Computed values

CaCu5-type Cu$_{5}$Sr was studied in DFT (PBEsol), where its volumetric mass density equals 7.290 g/cm^3, its nearest-neighbor distance averaged over all atoms equals 2.570 Å, its unit-cell parameter a equals 5.181 Å, its length of lattice vector c equals 3.972 Å and its average Sr-site bond length (18 nearest neighbors) equals 3.173 Å. Experimentally, it has a = 5.261, c = 4.058 Å (diffraction).
Within DFT (PBEsol), AgCuSn2 (Pnnm) is found to have a V/N of 20.5 Å³/atom.
A freestanding sheet of ZrHfSe$_{4}$ (+1% biaxial strain in its plane) was studied in DFT (PBE), where its conduction band minimum below the vacuum level equals 5.04 eV.
elpasolite cesium sodium yttrium chloride (at 1 GPa) was studied in HSE06@PBE, where its calculated band gap equals 6.67 eV.
wurtzite AlAs (P63mc) was studied in DFT-LDA, where its formation enthalpy equals -0.47 eV/atom. When AlAs (F-43m) is measured, the formation enthalpy is -27.8 kcal/mol (298 K).
tetragonal silicon disulfide (I$\bar{4}$2d) was studied in SevenNet-l3i5 (machine-learned potential), where its formation enthalpy equals -0.64 eV/atom. Measurements on SiS2 (Ibam) find a formation enthalpy of -250.6 kJ/mol (298 K).
cubic lead hafnate was studied in r²SCAN+SOC, where its bulk modulus B$_{0}$ equals 185 GPa. When PbHfO3 (orthorhombic perovskite, Pbam) is measured, the bulk modulus is 142 GPa.
Within PBE+D3, Au$_{2}$Cd$_{2}$O$_{5}$ (P$\bar{3}$m1) (remark: doubtful: it includes the strain energy of another functional's geometry) is found to have a formation enthalpy of -0.26 eV/atom.
Within DFT (PBEsol), In3GaNSb3 (Pmm2) is found to have a lowest optical phonon frequency at Γ (imaginary shown as negative) of 28.19 cm⁻¹.
Cd$_{2}$MgSe$_{2}$Te (P3m1) was studied in DFT (PBEsol), where its V/N equals 29.5 Å³/atom.
Within DFT (PBEsol), Ir$_{2}$GeSi (P4/mmm) is found to have a formation enthalpy of -0.28 eV/atom.
CoAg$_{3}$ (Imm2) (on the lattice of Ru3Co) was studied in DFT (PBEsol), where its net spin moment equals 0.33 Bohr magnetons per atom.
Within PET-OMat-S (machine-learned potential), CoPtW$_{6}$ (Pm$\bar{3}$) is found to have a G$_{H}$ of 96.47 GPa, a polycrystalline Young's modulus (Hill) of 259.9 GPa, an elastic stiffness coefficient c$_{11}$ of 506.2 GPa, an elastic stiffness coefficient c$_{12}$ of 170.9 GPa and an elastic stiffness coefficient c$_{44}$ of 65.48 GPa.
WFe2Al (I4/mmm) was studied in EAM (force field) (remark: doubtful), where its V/N equals 13.6 Å³/atom.
Within PET-OMAD-S (machine-learned potential), Mo$_{4}$VSi$_{10}$ (I4/mmm) (-1.6% uniaxial strain along [001]) is found to have a V/N of 13.0 Å³/atom.
Within HSE06@PBE, ZnMgO$_{2}$ (Imma) is found to have a calculated band gap of 3.96 eV. Experiment gives Mg0.5Zn0.5O (alloy) a band gap of 4.5 eV (film, metastable solid solution).
TiInCN (P4/mmm) was studied in DFT (PBE), where its formation enthalpy equals 0.12 eV/atom.
Si$_{2}$P$_{2}$O (Cmc2$_{1}$) was studied in DFT (PBE), where its V/N equals 19.0 Å³/atom.
In2O (Pn-3m) was studied in DFT (PBEsol), where its V/N equals 21.2 Å³/atom.
Within DFT (PBEsol), GeSi$_{3}$ (R$\bar{3}$m) is found to have a G$_{H}$ of 58.38 GPa, a polycrystalline Young's modulus (Hill) of 143.3 GPa, an elastic stiffness coefficient c$_{11}$ of 172.9 GPa, an elastic stiffness coefficient c$_{12}$ of 49.59 GPa and an elastic stiffness coefficient c$_{13}$ of 40.53 GPa.
Within DFT (PBEsol), copper diphosphide (P2$_{1}$/c) (+0.8% uniaxial strain along [010]) (remark: doubtful) is found to have a hole effective mass (harmonic mean over directions) of 0.442 m₀.
VSe (P63/mmc) (on the lattice of NiSe) was studied in DFT (PBEsol), where its calculated band gap equals 0.00 eV.
Within PW91, rock-salt zirconium nitride (Fm$\bar{3}$m) is found to have a density of states N(E) averaged over approximately E$_{F}$ ± 0.2 eV of 0.337 states/eV per atom and a ⟨v$_{F}$⟩ of 10.09 10⁵ m/s.
Hf$_{2}$SiN$_{3}$ (C2/m) was studied in PET-OMat-S (machine-learned potential), where its G$_{H}$ equals 145.1 GPa, its polycrystalline Young's modulus (Hill) equals 361.2 GPa, its Poisson's ratio from the Hill-averaged bulk and shear moduli equals 0.244, its longitudinal sound velocity v$_{l}$ (polycrystalline) equals 6.200 km s⁻¹, its polycrystalline transverse sound velocity equals 3.606 km s⁻¹ and its Debye temperature derived from elastic moduli equals 542.4 K.